Calculated properties

Calculations on FeCoNi (P3m1) (ε_[0001] = +2%, uniaxial) with DFT-PBEsol yield a total magnetic moment per atom of 1.56 μ_B/atom. Experimentally, unstrained Fe0.3333Co0.3333Ni0.3333 (alloy, Fm-3m) has a saturation moment per atom of 1.7 μB (5 K, SQUID magnetometry).
Calculations on CrVS4 (P-6m2) (-0.75% biaxial strain in the (0001) plane) with PBE+D3(BJ) yield a total magnetic moment per atom of 0.10 μ_B/atom.
With PBEsol+U, we obtain for CuFeC2O6 (R-3) a total magnetic moment per atom of 0.50 μ_B/atom.
Calculations on Fe₄O₃S₃ (R32) with DFT-PBE (remark: not the ground state; doubtful: the run may have ended in a false, metastable or unconverged electronic or spin state) yield a total magnetic moment per atom of 1.01 μ_B/atom.
With DFT (LDA), we obtain for CdMnZnSe₃ (Imm2) (remark: not the ground state) a total magnetic moment per atom of 0.83 μ_B/atom.
With DFT-PBE, we obtain for Co₃CdN (Pm3̄m) a total magnetic moment per atom of 0.64 μ_B/atom.
Calculations on SrFe₂ZrO₆ (P4/mmm) (at 16 GPa) with DFT-r2SCAN yield a total magnetic moment per atom of 0.21 μ_B/atom.
Calculations on CrSe2 (P-3m1) with DFT-PBE yield a total magnetic moment per atom of 0.74 μ_B/atom.